Calculated properties

At the PBEsol level, RuLiN (P6_3mc, No. 186) (ε_biax = +1.6% in the (0001) plane) (remark: without LO-TO splitting) shows a highest optical phonon frequency at Γ of 625 1/cm.

According to CHGNet 0.3.0 (machine-learned potential), CuPt-ordered GaAlAs2 (R3m) (+1.5% uniaxial strain along [0001]) (remark: without LO-TO splitting) has a highest optical phonon frequency at Γ of 191 1/cm.

According to CHGNet 0.3.0 (machine-learned potential), HfWO4 (I-4m2) (remark: doubtful: it relaxed to a cell whose proportions differ from the given one's by over 8%; without LO-TO splitting) has a highest optical phonon frequency at Γ of 496 1/cm.

At the PBEsol level, ordered Ge0.25Si0.75 (Pmc2_1, No. 26) (remark: without LO-TO splitting) shows a highest optical phonon frequency at Γ of 487 1/cm. In the lab, Ge0.25Si0.75 (diamond-type random alloy, Fd-3m) shows a highest zone-centre phonon of 502 cm⁻¹ (film, 300 K, Raman scattering).

According to PET-OMAD-S+D3(BJ) (machine-learned potential), 2H-WSe2 (P63/mmc) (remark: without LO-TO splitting) has a highest optical phonon frequency at Γ of 313 1/cm. In the lab, it shows a highest zone-centre phonon of 310 cm⁻¹ (resonant Raman scattering).

According to LDA, rock-salt scandium mononitride (remark: without LO-TO splitting) has a highest optical phonon frequency at Γ of 317 1/cm. When ScN (Fm-3m) is measured, the highest zone-centre phonon is 340.7 cm⁻¹ (film, spectroscopic ellipsometry).

According to PBEsol, ordered Ga0.5Al0.5P (R3m, No. 160) (using the GaAlAs2 cell parameters) (remark: without LO-TO splitting) has a highest optical phonon frequency at Γ of 376 1/cm.

According to PBEsol+D3, ordered MgSe0.5Te0.5 (Pmn2_1, No. 31) (remark: without LO-TO splitting) has a highest optical phonon frequency at Γ of 310 1/cm.